Calculated properties

According to PW91, CNTi3 (space group R3m) has an electronic DOS in a window of about ±0.2 eV centered on the Fermi energy of 0.729 states/eV per atom and a maximum atom-resolved spin moment of 0.001 μ_B.
At the r2SCAN+rVV10 level, NaN3 (space group R-3m) (+0.8% biaxial strain in the (0001) plane) shows a strain energy per atom of 0.226 meV/atom and a mean in-plane stress σ_∥ (positive = tensile) of 0.398 GPa.
At the r2SCAN level, Co2RuTa (space group P4/mmm) (remark: without LO-TO splitting) shows a highest-frequency Γ mode without LO–TO splitting of 241 cm⁻¹.
At the PBEsol level, PdCd (space group P4/mmm) shows a wavenumber of the lowest-lying optical phonon at the Brillouin zone centre (negative if imaginary) of 150.3 cm⁻¹.
According to PBE, Li (lithium) (space group Im-3m) has a bulk elastic modulus of 14 GPa. As measured, it has a bulk modulus of 11.6 GPa (experimental value quoted from Kittel's table).
At the CHGNet 0.3.0 (machine-learned potential) level, TiS (titanium monosulfide) (space group P4/nmm) (remark: doubtful: it relaxed to a cell whose proportions differ from the given one's by over 8%) shows a shear modulus (VRH average) of 18.83 GPa, an E_Hill of 49.73 GPa, an elastic constant C11 of 123.8 GPa, an elastic constant C12 of 54.96 GPa, an elastic constant C13 of 17.35 GPa and an elastic constant C33 of 49.06 GPa.
According to PBE, NbWMo2 (space group Fm-3m) has a volume per atom of 16.3 Å³ per atom.
At the PBEsol level, Ga2AlBN4 (space group P-42m) shows a wavenumber of the lowest-lying optical phonon at the Brillouin zone centre (negative if imaginary) of 199.1 cm⁻¹, an average ε_∞ of 5.522, a directionally averaged long-wavelength refractive index of 2.350 and a birefringence (n_e − n_o) of 0.031.
According to LDA, rutile germanium dioxide (relaxed from the Pnnm structure) has a calculated E_g of 1.98 eV. In experiments on GeO2 (P42/mnm), the band gap is 4.6 eV (rutile, single crystal, spectroscopic ellipsometry).
According to PET-OMAD-S (machine-learned potential), CVW (space group I-4m2) has a shear modulus (VRH average) of 92.70 GPa, an E_Hill of 245.4 GPa, an elastic constant C11 of 533.4 GPa, an elastic constant C12 of 157.6 GPa, an elastic constant C13 of 175.2 GPa and an elastic constant C33 of 215.9 GPa.
At the PBE level, rock-salt rubidium bromide (space group Fm-3m) shows a shear modulus (VRH average) of 6.34 GPa, an E_Hill of 16.14 GPa, an elastic constant C11 of 27.06 GPa, an elastic constant C12 of 4.29 GPa and an elastic constant C44 of 4.19 GPa. Measurements on RbBr (Fm-3m) find a shear modulus of 6.35 GPa (rock salt, single crystal, 300 K, Hill average of measured single-crystal constants, ultrasonic pulse), a Young's modulus of 16.71 GPa (NaCl structure, polycrystal, 298 K, Voigt-Reuss-Hill average of single-crystal constants, from single-crystal elastic constants), a C11 of 31.63 GPa (300 K), a C12 of 4.95 GPa (NaCl structure, single crystal, 298 K, adiabatic, ultrasonic) and a C44 of 3.83 GPa (rocksalt).
According to GFN1-xTB (tight binding), AlIn3N4 (space group R-3m) has a volume per atom of 13.4 Å³ per atom.
According to SCAN, InAlN2 (space group R-3m) (+3.38% shear strain between [1-100] and [0001]) has a strain energy per atom of 4.592 meV/atom and a shearing stress of 4.327 GPa.
According to PBEsol, BrLiO3 (space group R3m) (remark: without LO-TO splitting) has a highest-frequency Γ mode without LO–TO splitting of 799 cm⁻¹.
At the PBEsol level, zinc-blende gallium antimonide (space group F-43m) (under 0.5 GPa pressure) shows a cell length a of 6.085 Å, a density of 5.645 g/cm^3, a ⟨d_NN⟩ of 2.635 Å, a shortest Sb–X distance (X in the first shell) of 2.635 Å, a largest Sb–ligand distance in the first coordination shell of 2.635 Å and a volumetric change of -1.133 %. Experiment gives GaSb (zincblende, F-43m) at ambient pressure a = 6.096 Å (298 K) and a density of 5.614 g/cm³.
According to PBE, NaScSe2 (space group R-3m) has a volume per atom of 23.4 Å³ per atom.
According to Stillinger-Weber (force field), zinc-blende ZnS (space group F-43m) (-1.2% biaxial strain in the (001) plane) has a volume per atom of 19.6 Å³ per atom. Measurements on unstrained ZnS (F-43m) find a volume of 19.84 Å³/atom (diffraction).
According to r2SCAN, TiCoBi (space group F-43m) has a directionally averaged hole effective mass (harmonic mean) of 0.605 m₀.
At the PET-OMAD-S (machine-learned potential) level, KTaO3 (potassium tantalate) (space group Pm-3m) (uniaxial strain ∥ [001]: -3%) shows a volume per atom of 12.4 Å³ per atom. In the lab, unstrained KTaO3 (Pm-3m) shows a volume of 12.69 Å³/atom (298 K, diffraction).
At the PBEsol on HSE06 bands with spin–orbit coupling level, AlBNAs (space group R3m) (-2% biaxial strain in the (0001) plane) shows an electron mobility (directional average, 300 K) of 411.6 cm²/(V s), a mean μ_e in the strained plane at 300 K of 377.1 cm²/(V s) and an electron mobility μ_e normal to the strain plane at 300 K of 480.7 cm²/(V s).
At the PET-OMAD-S (machine-learned potential) level, hcp yttrium shows a volume per atom of 31.3 Å³ per atom. Experiment gives it a volume of 33.79 Å³/atom (diffraction).
At the mBJ level, KMgH3 (space group Pm-3m) (-1.5% uniaxial strain along [111]) shows a directionally averaged hole effective mass (harmonic mean) of 1.108 m₀.
According to PBEsol, rock-salt lead selenide has a volume per atom of 28.4 Å³ per atom. In the lab, it shows a volume of 28.45 Å³/atom (120 K, diffraction).
According to PBEsol, face-centered cubic silver has a density of 10.75 g/cm^3, a ⟨d_NN⟩ of 2.867 Å, a cell length a of 4.054 Å and an average distance from the Ag site to its 12 nearest neighbors of 2.867 Å. Experimentally, Ag (Fm-3m) has a density of 10.49 g/cm³ (at STP) and a = 4.09 Å (fcc, in calcined multiphase oxide composite powder, XRD Rietveld refinement).
At the r2SCAN level, RuTi (space group Pm-3m) (using the RuAl cell parameters) shows a resistivity ρ at 300 K of 4.0 micro-ohm cm.
According to PBEsol, BeSeTeZn (space group P3m1) ((0001) biaxial strain, ε = +1.5%) has a strain energy per atom of 3.973 meV/atom and a mean in-plane stress σ_∥ (positive = tensile) of 1.942 GPa.
According to r2SCAN, fluorite-type strontium chloride (space group Fm-3m) has a calculated smallest valence-to-conduction band gap at the same k-point of 6.034 eV. Experiment gives it a band gap of 7.5 eV (Cl K and L2).
At the PBEsol level, hcp scandium shows an orientationally averaged ρλ figure of merit of 8.695 10⁻¹⁶ Ω m², an in-plane ρλ product of 13.58 10⁻¹⁶ Ω m², a ρλ along the c-axis of 5.057 10⁻¹⁶ Ω m², a VRH Poisson's ratio of 0.250, a longitudinal sound velocity v_l (polycrystalline) of 5.720 km/s and a transverse sound velocity v_t of the polycrystalline aggregate of 3.302 km/s. Experimentally, Sc (P63/mmc) has a Poisson's ratio of 0.279 (polycrystal, 295 K), a longitudinal speed of sound of 5.57 km/s (polycrystal, transducer transit time) and a transverse speed of sound of 3.07 km/s.
At the r2SCANh level, Cu2HgI4 (copper(I) tetraiodomercurate(II)) (space group P-42m) shows a calculated E_g of 1.24 eV. Measurements on Cu2HgI4 (I-42m) find a band gap of 1.96 eV (film, optical measurement).
At the LDA level, AlNbO4 (aluminum niobate) (space group C2/c) shows a transverse sound velocity v_t of the polycrystalline aggregate of 4.459 km/s and a Debye temperature Θ_D from the average sound velocity of 709.2 K.
According to PBEsol on HSE06 bands with spin–orbit coupling, zinc-blende gallium arsenide ((001) biaxial strain, ε = +1.5%) has an electron mobility (directional average, 300 K) of 10080 cm²/(V s), a mean μ_e in the strained plane at 300 K of 9832 cm²/(V s), an electron mobility μ_e normal to the strain plane at 300 K of 10570 cm²/(V s), a hole mobility μ_h at 300 K (averaged over directions) of 798.2 cm²/(V s), a μ_h (strain-plane average, 300 K) of 574.8 cm²/(V s) and a hole mobility μ_h normal to the plane of strain at 300 K of 1245 cm²/(V s). Experimentally, unstrained GaAs (F-43m) has an electron mobility of 8000 cm²/(V s) (295 K, Hall mobility) and a hole mobility of 400 cm²/(V s) (low field).
At the r2SCAN level, AuGeSc (space group P6_3mc) ((0001) biaxial strain, ε = -1.5%) shows a calculated E_g of 0.00 eV.